Computed values

NaSmP₂S₆ (P2₁/c) was studied in optB88-vdW, where its E_form equals -1.00 eV per atom.
Experimentally, VB2 (P6/mmm) has a Young's modulus of 510 GPa. AlB2-type VB₂ (P6/mmm) was studied in r²SCAN+rVV10, where its shear modulus of a randomly oriented polycrystal equals 259 GPa, its Young's modulus of a randomly oriented polycrystal equals 604 GPa, its isotropic Poisson's ratio equals 0.164, its elastic stiffness constant C11 equals 725 GPa, its elastic stiffness constant C12 equals 124 GPa and its elastic stiffness constant C13 equals 127 GPa.
Within revPBE, Na₂MnGe₂Se₆ (I4/mcm) is found to have a Mn spin magnetic moment ms of 4.21 Bohr magnetons.
Experiment gives BaC2 (I4/mmm) a = 4.41, c = 7.07 Å (CaC2 type). Within r2SCAN, CaC2-type BaC₂ is found to have a unit-cell edge length a of 4.413 Å and a cell parameter along the c axis of 7.279 Å.
Experiment gives SnTe (Fm-3m) a formation enthalpy of -61.3 kJ/mol (298 K). Within r²SCANh, cubic SnTe is found to have an E_form of -0.25 eV per atom.
Na2MoO4 (Fd-3m) (on the r2SCAN structure) was studied in RPA, where its binding energy per atom relative to free atoms equals 4.75 eV per atom.
As measured, AlTi4N3 (P63/mmc) has a highest zone-centre phonon of 596 cm⁻¹ (highest Raman-active mode, E1g, Raman spectroscopy). AlTi4N3 (P63/mmc) was studied in PBE (remark: without LO-TO splitting), where its highest-frequency Γ mode without LO–TO splitting equals 595 cm⁻¹.
PbVO₂(SeO₃)F (Pbca) was studied in HSEsol, where its E_form equals -1.77 eV per atom.
In the lab, CaTe (Fm-3m) shows a volume of 31.93 Å³/atom (diffraction). rock-salt CaTe was studied in HSE06, where its atomic volume equals 32.4 A^3/atom.
As measured, TbB2 (P6/mmm) has a volume of 12.20 Å³/atom (diffraction). TbB2 (P6/mmm) was studied in PBE, where its atomic volume equals 12.3 A^3/atom.
Experimentally, SbAs (R-3m) has a volume of 25.35 Å³/atom (diffraction). Within HSE06+D3, SbAs (R3m) is found to have an atomic volume of 24.1 A^3/atom.
Experiment gives SrFe12O19 (P63/mmc) a = 5.86, c = 23 Å (magnetoplumbite). Within revPBE+D3, strontium hexaferrite (SrFe₁₂O₁₉) (remark: D3 may have made this false) is found to have a unit-cell edge length a of 5.845 Å and a cell parameter along the c axis of 23.003 Å.
Experimentally, Na2ZnSn2S6 (Fdd2) has a = 12.951, b = 23.58, c = 7.285 Å (293 K, diffraction, on the paper's own axes). Na₂ZnSn₂S₆ (Fdd2) was studied in r2SCAN, where its unit-cell edge length a equals 13.071 Å and its unit-cell edge length b equals 23.711 Å.
Experimentally, Ba3V2O8 (R-3m) has a volume of 15.79 Å³/atom (diffraction). Within vdW-DF2, gurimite (Ba₃V₂O₈) is found to have an atomic volume of 17.1 A^3/atom.
CeRhAs (Pnma) was studied in LDA, where its magnetic moment per atom equals 0.00 μ_B/atom.
Experiment gives ZrMo2 (Fd-3m) a shear modulus of 66.1 GPa (C15 Laves, polycrystal, corrected for porosity, sample contains 5% Mo, pulse-echo ultrasound). C15 ZrMo₂ was studied in B3LYP, where its shear modulus of a randomly oriented polycrystal equals 55.2 GPa, its Young's modulus of a randomly oriented polycrystal equals 151 GPa, its isotropic Poisson's ratio equals 0.370, its elastic stiffness constant C11 equals 252 GPa, its elastic stiffness constant C12 equals 164 GPa and its elastic stiffness constant C13 equals 164 GPa.
Within LDA, C14 YOs₂ (P6₃/mmc) is found to have an Os spin magnetic moment ms of 0.00 Bohr magnetons.
As measured, Re2Al (I4/mmm) has a = 2.98, c = 9.58 Å (powder). Within vdW-DF3-opt2, Re₂Al (I4/mmm) is found to have a unit-cell edge length a of 2.984 Å and a cell parameter along the c axis of 9.614 Å.
body-centered cubic Mo was studied in OFR2, where its magnetic moment per atom equals 0.00 μ_B/atom.
orthorhombic CsPbBr₃ was studied in r²SCAN+rVV10 (remark: of the electrons alone, at long wavelengths), where its refractive index n equals 2.03 and its birefringence equals 0.0582.
Within MACE-MPA-0 (a learned potential that was trained on PBE), at its own relaxed structure and not DFT's, Cu2MnAl Heusler alloy (Fm-3m) is found to have an E_form of -0.12 eV per atom.
Experimentally, HgSb4S8 (C2/c) has a band gap of 1.6 eV (295 K, p-type). HgSb4S8 (C2/c) was studied in HSE06, corrected for spin-orbit coupling, where its theoretical E_gap equals 2.18 eV.
Experiment gives ScRu (Pm-3m) a formation enthalpy of -89 kJ/mol (give or take 0.023, by direct synthesis calorimetry). CsCl-type ScRu was studied in SCAN, where its E_form equals -0.61 eV per atom.
Within PBE, VCl₃ (R3̄) is found to have a magnetic moment per atom of 0.50 μ_B/atom.